Ce<sub>4</sub>Te<sub>3</sub>S<sub>4</sub> (space group C2) by r²SCAN+rVV10 (remark: the magnetic order is undecided) => largest atom-resolved magnetic moment 1.00 μB, magnetization 0.00 T, absolute spin polarisation at the Fermi level 4 %, min(E<sub>non</sub>-FM) − E<sub>FM</sub> -1 meV per magnetic atom
Ca<sub>6</sub>ZrS<sub>8</sub> (space group Fm-3m) by r²SCAN => net magnetization 0.00 μB/atom
ScMg<sub>5</sub>Pd<sub>6</sub> (space group P2/m), (001) facet by r²SCAN (remark: on (001), with the saddle 0.25 eV below the gas) => E<sub>a</sub>(H<sub>2</sub>S(g) dissociative adsorption, r2SCAN) 0.00 eV
LaBO<sub>3</sub> (space group Pnma) by HSE => calculated VBM–CBM gap 6.68 eV
Nb5Ga13 (space group Cmmm) by r²SCAN => volume per atom 15.9 Å³ per atom [experiment: volume 15.99 Å³/atom (diffraction)]
CdZn7Ni8O16 (space group R-3m) by r²SCAN+U => compression modulus 198 GPa
HfZn<sub>4</sub> (space group I4/m) by r²SCAN => E<sub>form</sub> -0.04 eV/atom
Mg2HfIn3 (space group Cmmm), (131) surface by r²SCAN => E<sub>vac</sub> − E<sub>F</sub> 4.07 eV